Computed values

AgCd in Pm-3m; SevenNet-l3i5 (machine-learned potential); volume: 20 Å³ per atom [measured: volume 18.46 Å³/atom (diffraction)]
GeBi4Te7 in P-3m1; optB88-vdW; volume: 34 Å³ per atom
β-Ga₂O₃ in C2/m, No. 12, +1% axial strain in the [010] direction; PET-OMat-S+D3(BJ) (machine-learned potential); volume: 11 Å³ per atom [measured: unstrained Ga2O3 (C2/m): volume 10.44 Å³/atom (273 K, diffraction)]
hcp Zn in P6₃/mmc, No. 194, under 15 GPa; SCAN; volume: 12 Å³ per atom [measured: Zn (P63/mmc) at ambient pressure: volume 15.21 Å³/atom (diffraction)]
orthorhombic SnHfO₄ in Cmmm, No. 65; DFT-PBEsol; volume: 13 Å³ per atom
hexagonal In₄Se₃S in P6̄m2, No. 187; PBE+D3(BJ); volume: 28 Å³ per atom
NaLuTi2O6 in Amm2, at 5 GPa; DFT-PBE; volume: 11 Å³ per atom
rhombohedral GdAgS₂ in R3m, No. 160; MACE-MPA-0 (machine-learned potential); volume: 27 Å³ per atom [measured: GdAgS2 (P21): volume 22.65 Å³/atom (diffraction)]
tetragonal Ca₂BiVO₆ in I4/m, No. 87; DFT-PBE; volume: 13 Å³ per atom
cubic NbAl₂ in Fm3̄m, No. 225; DFT-PBE; volume: 20 Å³ per atom
trigonal La₂O₃ in P3̄m1, No. 164, (101̄0) biaxial strain, ε = -2.4%; r²SCAN+D4; volume: 16 Å³ per atom [measured: unstrained La2O3 (Ia-3): volume 18.62 Å³/atom (diffraction)]
InAl2N3 in Cm, +1% biaxial strain in the (010) plane; SevenNet-l3i5 (machine-learned potential); volume: 12 Å³ per atom
VMo4Si10 in I4/mmm; PET-OMAD-S (machine-learned potential); volume: 13 Å³ per atom
ZrVO4 in Pmc21, spins ferromagnetic; DFT-PBEsol; volume: 17 Å³ per atom
orthorhombic TiNb₂CN₂ in Imm2, No. 44, +1.5% axial strain in the [001] direction; DFT-PBEsol; volume: 10 Å³ per atom
L12 AlFe₃ in Pm3̄m, No. 221; DFT-PBE; volume: 12 Å³ per atom
hexagonal CsMgCl₃ in P6₃/mmc, No. 194, (0001) biaxial strain, ε = -2.4%; SevenNet-l3i5 (machine-learned potential); volume: 29 Å³ per atom
1T-TaSe₂, under 2 GPa; DFT (LDA); volume: 20 Å³ per atom [measured: TaSe2 (P63/mmc) at ambient pressure: volume 21.67 Å³/atom (diffraction)]
orthorhombic PbSnO₃ in Amm2, No. 38; DFT-PBE; volume: 14 Å³ per atom [measured: PbSnO3 (Fd-3m): volume 15.39 Å³/atom (diffraction)]
monoclinic Ti₂IrRuSi₄ in Pm, No. 6; PET-OMat-S (machine-learned potential); volume: 14 Å³ per atom
tetragonal Ti₂AgIn in P4mm, No. 99; PET-OMat-S (machine-learned potential); volume: 19 Å³ per atom
gamma-Co₂SiO₄, (001) biaxial strain, ε = -0.5%; rigid-ion Morse (force field); volume: 10 Å³ per atom [measured: unstrained Co2SiO4 (Pnma): volume 10.56 Å³/atom (diffraction)]
monoclinic WReS₃Te in P2₁/m, No. 11; vdW-DF-C09; volume: 19 Å³ per atom
tetragonal HoOs₂Sn₂ in I4/mmm, No. 139; MACE-MPA-0 (machine-learned potential); volume: 22 Å³ per atom